Simulation summary

Formula & Space group & Case & Theory & Remark & Result & experiment \\
\hline
AsBi3Se6 & - & sheet, +1.2% uniaxial strain along the shortest lattice vector & DFT-r2SCAN & - & theoretical energy band gap 0.9 eV & - \\
Zr2GeSiO8 & Pm & - & DFT-PBE & doubtful: it includes the strain energy of another functional's geometry & formation energy per atom -2.7 eV per atom & - \\
Te & Pm-3m & started as Pm-3m & DFT (LDA) & - & theoretical energy band gap 0.0 eV & Te (P3221): band gap 0.33 eV \\
CdTe5 & Pmna, no. 53 & ε_[010] = +0.5%, uniaxial & PBE+D3(BJ) & doubtful & energy relative to the unstrained structure 0.176 meV per atom & - \\
Pt7Si4 & P-6m2 & - & WC & - & V/N 15 Å³/atom & - \\
S7SeTi4 & - & sheet, +0.75% uniaxial strain along the shortest lattice vector & DFT (LDA) & doubtful: the cells may differ in a second way, such as a distortion that only some of them made, so their differences needn't come from the stated change & theoretical energy band gap 0.0 eV & - \\
spinel cadmium aluminum oxide & Fd-3m, no. 227 & +1.6% strain along [001], no Poisson relaxation & DFT-PBEsol & - & energy relative to the unstrained structure 1.774 meV per atom; axial stress under uniaxial loading (tensile positive) 3.753 GPa & - \\
cubic Laves phase LaAl2 & Fd-3m & at 4.5 GPa & PBEsol+D3(BJ)+SOC & - & density of states N(E) averaged over approximately EF ± 0.2 eV 0.596 states/eV per atom & - \\
In2Ga3Sb5 & R3m & - & SevenNet-l3i5 (machine-learned potential) & - & arithmetic mean of the Voigt and Reuss shear moduli 14.97 GPa; Hill-averaged Young's modulus 38.47 GPa; c11 53.44 GPa; c12 20.61 GPa; c13 17.08 GPa; c33 51.70 GPa & - \\
CuAl3 & C2/m & -1.2% uniaxial strain along [100] & DFT-PBEsol & - & density of states N(E) averaged over approximately EF ± 0.2 eV 0.340 states/eV per atom; energy relative to the unstrained structure 0.598 meV per atom; axial stress under uniaxial loading (tensile positive) -1.024 GPa & - \\
CdZn3S2Te2 & Cmm2 & +1.5% uniaxial strain along [001] & DFT-PBE & - & theoretical direct band gap 0.581 eV & - \\
GeSi7 & Amm2, no. 38 & under an applied pressure of 4.5 GPa & GFN1-xTB (tight binding) & - & theoretical energy band gap 0.2 eV & - \\
Ag5Au4In3 & P3m1, no. 156 & - & PET-OMat-S (machine-learned potential) & - & formation energy per atom -0.1 eV per atom & - \\
Cs2CuO2 & I4/mmm & - & DFT-PBEsol & - & net magnetic moment μ 0.2 μ_B/atom & - \\
Hf2SSe3 & P3m1, no. 156 & - & rVV10 & doubtful: the result may owe much to the strain of another method's geometry & theoretical energy band gap 0.3 eV & Hf2SSe3 (alloy, P-3m1): band gap 1.35 eV (300 K, optical absorption edge) \\
MoS2Se2W & Pm, no. 6 & (001) plane strained biaxially by +2%, remaining dimensions unchanged & rev-vdW-DF2 & - & electron effective mass m* 0.72 m_0 & - \\